| Formula | Space group | System | Theory | Remark | Computed bandgap energy [eV] | measured |
|---|---|---|---|---|---|---|
| marcasite-type FeSe2 | Pnnm | - | DFT-LDA | doubtful | 0.22 | band gap 1.0 eV (orthorhombic) |
| Hf2ZrSi3N8 | P1 | - | HSE06@PBE | - | 4.00 | - |
| WZrN2 | Pmma | on the lattice of WMoN2 | DFT (PBE) | - | 0.00 | - |
| GaPNSb | P3m1 | in the unit cell of GaBNSb | DFT (PBEsol) | - | 0.00 | - |
| Mo3NbS5Se3 | P3m1 | - | r2SCAN meta-GGA | - | 0.00 | - |
| half-Heusler MnPdSb | F-43m | spins ferromagnetic | DFT (PBEsol) | - | 0.00 | - |
| YScGaN3 | P3m1 | - | revPBE | - | 0.80 | - |
| carbon (C) | - | isolated sheet, uniaxial ΔL/L_0 = +0.75% along the in-plane direction orthogonal to a shortest lattice vector | HSE06 hybrid DFT | - | 0.00 | - |
| wurtzite InAs | P63mc | - | HSE06 hybrid DFT | - | 0.40 | InAs (wurtzite, P63mc): band gap 0.44 eV (nanostructure, 300 K, polarized photocurrent spectroscopy) |
| ordered ZnS0.5Se0.5 | P3m1 | - | HSE06+D3(BJ) | - | 2.71 | - |
| La2ScAlO6 | P4/mmm | - | r2SCAN meta-GGA | - | 3.41 | - |
| ordered PtNiGe0.5Si1.5 | Pm | ε_[100] = +1.5%, uniaxial | WC | - | 0.00 | - |